Computed values

1. Mg3ZnO4 (Cmmm), -1.6% uniaxial strain along [010]: PBE computed lowest direct band-gap energy E_dir 3.192 eV
2. zinc aluminum selenide (I-42m): LDA computed lowest direct band-gap energy E_dir 1.826 eV; vs observed: ZnAl2Se4 (I-4): band gap 3.52 eV (13 K, optical energy gap)
3. Na2TaNbO6 (R3): PBE (remark: doubtful) hole eff. mass (directional harmonic avg.) 5.060 m_0
4. K2Sr2Si2O7 (P-3): PBE average electron effective mass 0.51 m_0
5. Hf3CN2 (P-3m1): MACE-MPA-0 (machine-learned potential) lowest ω_opt(Γ) (< 0 if imaginary) 63.73 1/cm
6. Pt2Ni2SiGe3 (Pm): MACE-MPA-0 (machine-learned potential) K0 134 GPa
7. SnSe2, sheet, +1% biaxial strain in its plane: PBEsol+D3(BJ) CBM depth below vacuum 5.42 eV
8. WMoP2Br2 (P-6m2), on the lattice of WMoP2Cl2: PBEsol computed energy band gap 0.00 eV
9. Cd2VO4 (I4/mmm): CHGNet 0.3.0 (machine-learned potential) (remark: doubtful: it relaxed to a cell whose proportions differ from the given one's by over 8%) maximum phonon frequency at Γ (simulation cell) 997.8 1/cm
10. TiNbO4 (P2_1): MACE-MPA-0 (machine-learned potential) Voigt–Reuss–Hill shear modulus 67.76 GPa, aggregate Young's modulus Y (VRH) 182.1 GPa, ν (Hill average) 0.344, vL (polycrystal) 7.324 km/s, isotropic aggregate VS 3.575 km/s, ΘD (elastic) 542.8 K
11. alpha-calcium difluoride, on the lattice of CdF2: PBE0 computed lowest direct band-gap energy E_dir 10.28 eV; vs observed: unstrained CaF2 (fluorite, Fm-3m): smallest direct gap 11.7 eV (single crystal, Γ15-Γ1 interband transition, above exciton peak, reflection spectra)
12. Sn2S3Se (Pm), +2% biaxial strain in the (100) plane: PBE+D3(BJ) hole eff. mass (directional harmonic avg.) 0.553 m_0, strain energy 7.365 meV/atom, average in-plane stress (tensile positive) 2.534 GPa